Computed values

Task: estimate the PBEsol result for HfTiNi3W (R3m).
Answer: vL (polycrystal) 5.132 km/s, transverse elastic wave velocity in the polycrystal 2.594 km/s and Debye temperature (elastic) 360.0 K

Q: What does PBEsol give for monoclinic Be2Zn2Te3Se (Pm)?
A: The vL (polycrystal) is 4.311 km/s, the transverse elastic wave velocity in the polycrystal is 2.432 km/s and the Debye temperature (elastic) is 281.5 K.

Task: estimate the PBEsol result for orthorhombic Ti3Mo2WGe2Si (Amm2).
Answer: vL (polycrystal) 5.988 km/s, transverse elastic wave velocity in the polycrystal 3.139 km/s and Debye temperature (elastic) 422.6 K

Q: What does HSE06 give for tetragonal Ta2Mn (I4/mcm)?
A: The vL (polycrystal) is 4.176 km/s, the transverse elastic wave velocity in the polycrystal is 2.304 km/s and the Debye temperature (elastic) is 298.3 K.

Task: estimate the PBEsol result for monoclinic Cd6Se3STe2 (C2).
Answer: vL (polycrystal) 3.504 km/s, transverse elastic wave velocity in the polycrystal 1.631 km/s and Debye temperature (elastic) 177.2 K

Task: estimate the vdW-DF3-opt1 result for cubic Na2LiRhH6 (Fm-3m).
Answer: vL (polycrystal) 5.547 km/s, transverse elastic wave velocity in the polycrystal 3.444 km/s and Debye temperature (elastic) 538.1 K

Q: What does LDA give for orthorhombic BAl3P3As (Pmm2)?
A: The vL (polycrystal) is 7.565 km/s, the transverse elastic wave velocity in the polycrystal is 4.238 km/s and the Debye temperature (elastic) is 533.6 K.

Q: What does PBEsol give for Mg2ZnCd3Se2Te4 (C2)?
A: The vL (polycrystal) is 3.555 km/s, the transverse elastic wave velocity in the polycrystal is 1.730 km/s and the Debye temperature (elastic) is 185.2 K.

Task: estimate the PET-OMat-S (machine-learned potential) result for cubic HfTiMn4 (F-43m).
Answer: vL (polycrystal) 5.003 km/s, transverse elastic wave velocity in the polycrystal 2.179 km/s and Debye temperature (elastic) 309.0 K

Task: estimate the PBEsol result for monoclinic TaNbMoP3 (Cm).
Answer: vL (polycrystal) 6.805 km/s, transverse elastic wave velocity in the polycrystal 3.968 km/s and Debye temperature (elastic) 530.8 K

Task: estimate the r2SCAN result for rock-salt RbCl (Fm-3m).
Answer: vL (polycrystal) 3.177 km/s, transverse elastic wave velocity in the polycrystal 1.734 km/s and Debye temperature (elastic) 174.1 K
Measurements on RbCl (Fm-3m) find a longitudinal speed of sound of 3.077 km/s (isotropic speed), a transverse speed of sound of 1.62 km/s (B1, polycrystal) and a Debye temperature of 168.8 K (NaCl structure, 0 K, from elastic constants, low-temperature limit).

Q: What does PET-OMat-S (machine-learned potential) give for LaYIrPd (F-43m)?
A: The vL (polycrystal) is 3.595 km/s, the transverse elastic wave velocity in the polycrystal is 1.579 km/s and the Debye temperature (elastic) is 188.2 K.

Q: What does PBEsol give for CsK2TlF4 (Cm)?
A: The vL (polycrystal) is 2.766 km/s, the transverse elastic wave velocity in the polycrystal is 1.339 km/s and the Debye temperature (elastic) is 160.1 K.

Q: What does HSE06+D3(BJ) give for rhombohedral Sr7CaP4 (R3m)?
A: The vL (polycrystal) is 3.459 km/s, the transverse elastic wave velocity in the polycrystal is 1.900 km/s and the Debye temperature (elastic) is 186.1 K.

Task: estimate the PET-OMAD-S (machine-learned potential) result for cubic MgHg3S4 (P-43m).
Answer: vL (polycrystal) 3.511 km/s, transverse elastic wave velocity in the polycrystal 1.565 km/s and Debye temperature (elastic) 180.9 K

Q: What does MACE-MPA-0 (machine-learned potential) give for cubic Pd2GeSi (Fm-3m)?
A: The vL (polycrystal) is 3.932 km/s, the transverse elastic wave velocity in the polycrystal is 0.713 km/s and the Debye temperature (elastic) is 98.04 K.

Q: What does SevenNet-0 (machine-learned potential) give for SrCu4In (F-43m)?
A: The vL (polycrystal) is 3.687 km/s, the transverse elastic wave velocity in the polycrystal is 1.480 km/s and the Debye temperature (elastic) is 194.2 K.

Task: estimate the MACE-MPA-0+D3(BJ) (machine-learned potential) result for cubic BeZn3S4 (P-43m).
Answer: vL (polycrystal) 5.975 km/s, transverse elastic wave velocity in the polycrystal 3.164 km/s and Debye temperature (elastic) 401.7 K

Task: estimate the PET-MAD-S 1.6 (machine-learned potential) result for cubic YPdAu4 (F-43m).
Answer: vL (polycrystal) 3.580 km/s, transverse elastic wave velocity in the polycrystal 1.638 km/s and Debye temperature (elastic) 205.5 K

Task: estimate the PBEsol result for cubic Mg2AuAs (Fm-3m).
Answer: vL (polycrystal) 4.095 km/s, transverse elastic wave velocity in the polycrystal 2.172 km/s and Debye temperature (elastic) 274.2 K

Task: estimate the PBEsol result for monoclinic Cs2KTlF4 (Cm).
Answer: vL (polycrystal) 2.329 km/s, transverse elastic wave velocity in the polycrystal 1.151 km/s and Debye temperature (elastic) 133.0 K

Task: estimate the PET-OMAD-S (machine-learned potential) result for MgTiIrZn (F-43m).
Answer: vL (polycrystal) 4.706 km/s, transverse elastic wave velocity in the polycrystal 2.236 km/s and Debye temperature (elastic) 304.7 K

Task: estimate the PET-OMAD-S (machine-learned potential) result for L12 AgCu3.
Answer: vL (polycrystal) 4.637 km/s, transverse elastic wave velocity in the polycrystal 2.208 km/s and Debye temperature (elastic) 317.0 K

Q: What does PBEsol give for HfZr2Ga3Al6 (Fmmm)?
A: The vL (polycrystal) is 6.201 km/s, the transverse elastic wave velocity in the polycrystal is 3.834 km/s and the Debye temperature (elastic) is 488.8 K.

Task: estimate the PET-MAD-S 1.6 (machine-learned potential) result for cubic K2CaZnF6 (Fm-3m).
Answer: vL (polycrystal) 5.643 km/s, transverse elastic wave velocity in the polycrystal 2.987 km/s and Debye temperature (elastic) 402.9 K

Task: estimate the PET-OMAD-S (machine-learned potential) result for cubic BaCaAuAs (F-43m).
Answer: vL (polycrystal) 3.122 km/s, transverse elastic wave velocity in the polycrystal 1.549 km/s and Debye temperature (elastic) 172.9 K

Q: What does PBEsol give for orthorhombic K2Tl2Se3S (Fmm2)?
A: The vL (polycrystal) is 2.597 km/s, the transverse elastic wave velocity in the polycrystal is 1.462 km/s and the Debye temperature (elastic) is 160.0 K.

Q: What does r2SCAN give for orthorhombic AuCrO2 (Cmcm)?
A: The vL (polycrystal) is 5.149 km/s, the transverse elastic wave velocity in the polycrystal is 2.450 km/s and the Debye temperature (elastic) is 358.9 K.

Q: What does PBEsol give for orthorhombic BaCaZn2Ge2 (Imm2)?
A: The vL (polycrystal) is 4.196 km/s, the transverse elastic wave velocity in the polycrystal is 2.453 km/s and the Debye temperature (elastic) is 280.3 K.

Task: estimate the SevenNet-l3i5 (machine-learned potential) result for BeZnB (F-43m).
Answer: vL (polycrystal) 6.773 km/s, transverse elastic wave velocity in the polycrystal 3.405 km/s and Debye temperature (elastic) 518.3 K

Q: What does PBEsol give for trigonal Li2AgAl3Te6 (P31m)?
A: The vL (polycrystal) is 3.504 km/s, the transverse elastic wave velocity in the polycrystal is 1.687 km/s and the Debye temperature (elastic) is 190.3 K.

Q: What does PBEsol give for HfZr5As8 (I-4)?
A: The vL (polycrystal) is 5.315 km/s, the transverse elastic wave velocity in the polycrystal is 2.996 km/s and the Debye temperature (elastic) is 373.6 K.